Computed values

- MgZnO2 [R-3m, rhombohedral], +0.8% uniaxial strain along [1-100]: PBEsol bulk elastic modulus 170 GPa
- rock-salt ScN [Fm-3m], -2.4% biaxial strain in the (001) plane: r2SCAN volume 11 Å3/atom [measured: unstrained ScN (Fm-3m): volume 10.94 Å³/atom (diffraction)]
- molybdenum, at 5 GPa: r2SCAN density of states within about 0.2 eV of the Fermi energy 0.560 states/eV per atom, average Fermi velocity 8.390 10⁵ m/s
- SrMg2N2 [P-3m1, trigonal]: PBEsol (remark: without LO-TO splitting) ω_max(Γ) 487 cm^-1
- GeIn [Pm-3m], on the lattice of PdIn: PBEsol calculated band gap E_g 0.0 eV
- cubic BAs [F-43m], at 8 GPa: GW (G0W0 from PBE) calculated direct band gap 4.195 eV [measured: BAs (F-43m) at ambient pressure: smallest direct gap 4.12 eV (298 K, ellipsometry)]
- AlBAs2 [P-4m2, tetragonal]: r2SCAN (remark: doubtful) electron effective mass 0.21 m₀
- TaNi3 [I4/mmm, tetragonal], on the lattice of TaGa3: PBE calculated band gap E_g 0.0 eV